Simulation summary

Q: What does DFT (r2SCAN) give for Pb3GeTeSSe2 (space group C2/m, no. 12)?
A: The volume per atom is 28.1 Å³/atom.

Q: What does DFT (r2SCAN) give for In3AlNP3 (space group P3m1, no. 156)?
A: The C44 is 31.87 GPa, the Poisson's ratio from the Hill-averaged bulk and shear moduli is 0.300, the Vickers hardness (empirical model) is 5.727 GPa, the aggregate compressional wave velocity VP is 5.392 km s⁻¹, the polycrystalline transverse sound velocity is 2.880 km s⁻¹ and the θD from elastic constants is 343.3 K.

Q: What does PET-OMAD-S (machine-learned potential) give for Ga6AlN3Sb4 (space group Imm2, no. 44)?
A: The K0 is 81 GPa.

Task: estimate the mBEEF result for americium oxychloride (space group P4/nmm, no. 129).
Answer: magnetic moment 2.00 μ_B/atom

Q: What does DFT (r2SCAN) give for Hf2ZrV3N6 (space group P-62m)?
A: The ΔEf is -1.33 eV atom⁻¹.

Q: What does hybrid DFT (HSE06) give for WB2 (space group R-3m)?
A: The K0 is 333 GPa.
Measurements on WB2 (P63/mmc) find a bulk modulus of 349 GPa (powder, ultrasonic).

Q: What does HSEsol give for Sn2PtTe6 (space group P-3m1, no. 164) (-3.6% isotropic strain within the (10-10) plane)?
A: The calculated energy gap is 0.00 eV.

Q: What does MACE-MPA-0 (machine-learned potential) give for MgMnCuPt (space group F-43m, no. 216) (remark: not the ground state)?
A: The ΔEf is -0.34 eV atom⁻¹.

Q: What does DFT-PBEsol give for K3SbO4 (space group P-43n, no. 218) (-3% isotropic strain within the (001) plane)?
A: The volume per atom is 19.6 Å³/atom.

Task: estimate the PET-OMat-S (machine-learned potential) result for Na2AlGaTe4 (space group Pc, no. 7) (remark: without LO-TO splitting).
Answer: ω_max(Γ) 318 cm⁻¹

Task: estimate the DFT (r2SCAN) result for CrB-type YGe (space group Cmcm).
Answer: ΔEf -1.00 eV atom⁻¹

Task: estimate the hybrid DFT (HSE06) result for MgNi2Te3 (space group P6322, no. 182) (-1.6% isotropic strain within the (0001) plane).
Answer: density of states N(E) averaged over approximately EF ± 0.4 eV 0.420 states/eV per atom, strain energy 3.752 meV atom⁻¹ and mean in-plane stress σ∥ (positive = tensile) -1.754 GPa

Task: estimate the DFT (LDA) result for Bi2InS4I (space group C2/m).
Answer: calculated Eg^dir 1.448 eV

Q: What does DFT-PBEsol give for SiGe (space group Pnnm, no. 58)?
A: The K0 is 82 GPa.

Q: What does DFT (LDA) give for Sr4Sb2S (space group I4/mmm, no. 139)?
A: The reciprocal of the direction-averaged inverse hole effective mass is 0.290 m₀.

Q: What does MACE-MPA-0 (machine-learned potential) give for Ni2Ge3Si (space group Aem2, no. 39) (under 1.5 GPa pressure)?
A: The volume per atom is 14.6 Å³/atom.

Q: What does DFT-PBEsol give for Cr11Si5 (space group Pm-3m, no. 221) (remark: doubtful; without LO-TO splitting)?
A: The ω_max(Γ) is 394 cm⁻¹.

Q: What does DFT (LDA) give for CoAg2CuIn2 (space group P3m1, no. 156)?
A: The calculated energy gap is 0.00 eV.

Q: What does hybrid DFT (HSE06) give for TiPdSi (space group P4/nmm)?
A: The calculated energy gap is 0.00 eV.

Q: What does DFT (r2SCAN) give for MgVSe2 (space group C2/m)?
A: The magnetic moment is 0.00 μ_B/atom.

Q: What does PET-OMat-S (machine-learned potential) give for Ca2Fe2Pb2C (space group C2/m, no. 12) (remark: without LO-TO splitting)?
A: The ω_max(Γ) is 790 cm⁻¹.

Q: What does PBEsol+DMFT give for Co3Ni (space group R-3m, no. 166) (-1.5% isotropic strain within the (0001) plane)?
A: The maximum dynamically screened moment of a d shell in the paramagnetic state is 0.674 μB, the maximum instantaneous local moment of a d shell is 1.584 μB and the effective mass enhancement is 1.996.

Q: What does DFT-PBEsol give for Mn2Fe3Co2Pt (space group C2/m, no. 12)?
A: The calculated energy gap is 0.00 eV.

Q: What does hybrid DFT (HSE06) give for Ti2GaC (space group R3m, no. 160)?
A: The K0 is 154 GPa.

Task: estimate the optPBE-vdW result for KNbS3 (space group Amm2, no. 38) (-2.4% strain applied along the [001] axis) (remark: doubtful: it relaxed to a cell whose proportions differ from the given one's by over 8%).
Answer: volume per atom 25.1 Å³/atom

Q: What does DFT (r2SCAN) give for Sn5SSe3Te (space group I4mm) (at 0.5 GPa) (remark: doubtful: the gap is so narrow that the bands may be crossed or inverted)?
A: The calculated energy gap is 0.12 eV.

Q: What does DFT (LDA) give for dihafnium silicide (space group I4/mcm, no. 140)?
A: The density of states N(E) averaged over approximately EF ± 0.2 eV is 0.420 states/eV per atom.

Q: What does DFT-PBEsol give for La2AlLuO6 (space group Pm, no. 6)?
A: The average electron effective mass is 0.53 m₀.

Q: What does MVS give for Ba2AgAu4Sb3 (space group P-4m2, no. 115) (uniaxially strained by +2.25% along [110], zero transverse strain)?
A: The density of states N(E) averaged over approximately EF ± 0.2 eV is 0.260 states/eV per atom.

Q: What does AM05 give for CaZrSeO6 (space group P312, no. 149) (at the lattice parameters of CaZrTeO6)?
A: The calculated energy gap is 1.75 eV.

Q: What does vdW-DF-cx+U give for Sc2TiVO6 (space group R3, no. 146) (remark: not the ground state)?
A: The largest atomic spin magnetic moment is 2.553 μB.

Q: What does MN12-SX give for C4H8N2O4 (space group C2/m, no. 12) (under 8 GPa pressure)?
A: The calculated Eg^dir is 4.813 eV.